r²SCAN run on Bi3SbAs2 [Cm, No. 8], nonmagnetic calculation finished: formation enthalpy = -0.02 eV/atom
r²SCAN+rVV10 run on Rb2Tl2HgMn5Te8 [P21212, No. 18] finished: bulk elastic modulus = 25 GPa
r²SCAN, for the best-conducting or the mean polarisation run on lanthanum polonide (LaPo) [Fm-3m, No. 225] (remark: above a zero of ε1 at 1.94 eV that is too damped to count) finished: energy of the first plasmon for the polarisation of highest conductivity or averaged over polarisations = 9.77 eV
r²SCAN run on TbVB4 [Pbam, No. 55] finished: mass per unit volume = 6.96 g/cc, energy above the convex hull of competing phases = -14 meV per atom, D(E_F) = 0.18 per eV per atom
r²SCAN run on Ni2Be3Si(11-20) slab [P3m1, No. 156], nonmagnetic calculation finished: surface energy γ = 1.75 J m-2
r²SCAN+rVV10 run on Heusler ScPd2Sn [Fm-3m] finished: elastic shear modulus = 39.4 GPa, Young's modulus (Y) = 108 GPa
r²SCAN+rVV10 run on C10H17(1-20) slab [P-1, No. 2] finished: surface energy γ = 0.11 J m-2
a model fitted to full electron-phonon transport (PBEsol, on bands fitted to HSE06's, with spin-orbit coupling) run on Ga4Si2As2TeSe3 [P3m1, No. 156], carriers: holes finished: highest direction-averaged hole power factor (PF), modeled by a fit to full matrix elements = 4.7 μW/(cm K²)
r²SCAN run on antifluorite lithium telluride [Fm-3m, No. 225] finished: volume per atom = 23.0 A^3/atom; vs expt.: volume 22.93 Å³/atom (diffraction)
r²SCAN run on CoBO3 [Ama2, No. 40] finished: elastic shear modulus = 84 GPa, Young's modulus (Y) = 213 GPa
r²SCAN run on tungsten digermanide (WGe2) [I4/mmm, No. 139], (103) surface plane finished: work function Φ = 4.45 eV
r²SCAN+rVV10 run on Sr4Ga8Ge15(321) slab [I-42m, No. 121] (remark: may be polar) finished: surface energy γ = 1.07 J m-2
DD-r²SCANH with spin-orbit coupling run on osmium disilicide (OsSi2) [Cmce, No. 64] finished: calculated band gap E_g = 1.39 eV; vs expt.: band gap 1.4 eV (β-FeSi2 type, orthorhombic, 300 K, indirect)
r²SCAN+U run on Zn2CrTa2O8 [P-1, No. 2] finished: phonon mean free path at 50% cumulative lattice thermal conductivity at 300 K (BTE, r2SCAN+U) = 37.0 nm, 4-phonon to total scattering rate ratio τ_4ph⁻¹/τ_tot⁻¹ for heat-carrying modes (phonon BTE, r2SCAN+U, 300 K) = 8.0 %
r²SCAN run on LaCu2O4 [Cmmm] finished: formation enthalpy = -1.81 eV/atom
r²SCAN run on Os4Al4Ge3(001) slab [P-4c2, No. 116] finished: IP = 4.53 eV